Simulation summary

ordered Ba0.5Sr0.5TiO3 [Pmm2, no. 25] by PBEsol => a-axis lattice constant 3.925 Å, b lattice parameter 5.597 Å, c 5.611 Å, theoretical density 5.613 g/cc, average nearest-neighbor distance 2.067 Å
MoTe4Br [P-1, no. 2], 2 GPa by r2SCAN+D3(BJ) => calculated minimum vertical band gap 0.944 eV
monoclinic AlGaO3 [C2/m, no. 12] by HSE06@PBE => calculated minimum vertical band gap 5.354 eV; vs measured: AlGaO3 (alloy, R-3c): band gap 6.45 eV (film, XPS energy-loss onset)
wurtzite AlAs [P63mc] by PBEsol => theoretical density 3.685 g/cc, average nearest-neighbor distance 2.459 Å, a-axis lattice constant 4.011 Å, c 6.593 Å, mean Al-site bond distance (CN = 4) 2.462 Å; vs measured: AlAs (F-43m): density 3.79 g/cm³ (298 K)
SnCdSe2 [P4mm, no. 99] by r2SCAN => density of electronic states g(E) within roughly 0.2 eV on either side of the Fermi level 0.126 states/eV per atom
MgSrLi8B4O12 [P2/m, no. 10] by PBE+D3(BJ) => CBM effective mass 0.58 m_e
rock salt lanthanum arsenide [Fm-3m, no. 225], -3% biaxial strain parallel to (001) by PBE (remark: doubtful) => density of electronic states g(E) within roughly 0.2 eV on either side of the Fermi level 0.121 states/eV per atom
Co4MoTa [F-43m, no. 216] by MACE-MPA-0 (machine-learned potential) (remark: without LO-TO splitting) => maximum zone-center phonon frequency (no LO-TO splitting) 317 cm-1
Zr2ScKO6 [P4/mmm, no. 123] by r2SCAN (remark: doubtful) => m_h* (harmonic average over directions) 1.307 m_e
Mg6CdSe3Te4 [R3m, no. 160] by PET-OMat-S (machine-learned potential) => G_VRH 13.21 GPa, Young's modulus (Voigt–Reuss–Hill average) 35.47 GPa, elastic modulus C11 58.15 GPa, elastic modulus C12 28.36 GPa, elastic modulus C13 25.18 GPa, elastic modulus C33 64.45 GPa
WSiC2 [P3m1, no. 156], -1% biaxial strain parallel to (0001) by LDA => calculated energy band gap 0.0 eV
ordered Ge0.5Si0.5O2 [I-4, no. 82] by SevenNet-0 (machine-learned potential) => volume 16 Å^3/atom
ordered Ga0.5Al0.5Sb0.25As0.75 [Cm, no. 8], +0.75% biaxial strain parallel to (010) by GFN1-xTB (tight binding) => E(ε) − E(0) 0.943 meV/atom, mean in-plane stress σ_∥ (positive = tensile) 0.840 GPa
Sb2GaP3 [Imm2, no. 44] by PBEsol => bulk modulus 30 GPa
SiAl6 [C2/m, no. 12] by PBE (remark: doubtful: the k-mesh, or the interpolation on it, may be too coarse) => density of electronic states g(E) within roughly 0.2 eV on either side of the Fermi level 0.389 states/eV per atom
Ge2V2Te5 [P-3m1, no. 164], P-3m1 ordering, 43% unlike pairs by vdW-DF-C09 => calculated energy band gap 0.0 eV
bismuth tantalate [Cmc21, no. 36], uniaxial strain ε = -0.75% along [100] by PBE => volume 15 Å^3/atom; vs measured: unstrained BiTaO4 (Pnna): volume 13.72 Å³/atom (diffraction)
CuCo [C2/m, no. 12] by PBE => theoretical density 8.876 g/cc, average nearest-neighbor distance 2.461 Å, a-axis lattice constant 11.11 Å, b lattice parameter 2.523 Å, c 8.401 Å, β (conventional cell) 128.9 °
CoRh2O4 [Fd-3m], -1.5% biaxial strain in the (001) plane by PBE => net magnetic moment μ 0.4 μB/atom
ordered Sn0.25Si0.5Ge0.25S2 [P2, no. 3] by MACE-MPA-0 (machine-learned potential) (remark: doubtful: it relaxed to a cell whose proportions differ from the given one's by over 8%; without LO-TO splitting) => maximum zone-center phonon frequency (no LO-TO splitting) 535 cm-1
scandium aluminate [R3c, no. 161] by MACE-MPA-0 (machine-learned potential) => volume 10 Å^3/atom; vs measured: ScAlO3 (Pnma): volume 9.30 Å³/atom (283 K, diffraction)
AlGa2N3 [Cm, no. 8], -3% biaxial strain parallel to (100) by PET-OMAD-S (machine-learned potential) => E(ε) − E(0) 22.06 meV/atom, mean in-plane stress σ_∥ (positive = tensile) -10.93 GPa
GeSc2Te4 [I-4m2], +0.8% biaxial strain in the (001) plane by PBEsol => perpendicular strain ε_⊥ along the (001) normal -0.158 %
perovskite barium tin oxide by GW (G₀W₀@PBE) => calculated minimum vertical band gap 2.501 eV; vs measured: smallest direct gap 3.57 eV (cubic perovskite, single crystal, 300 K, STEM-EELS)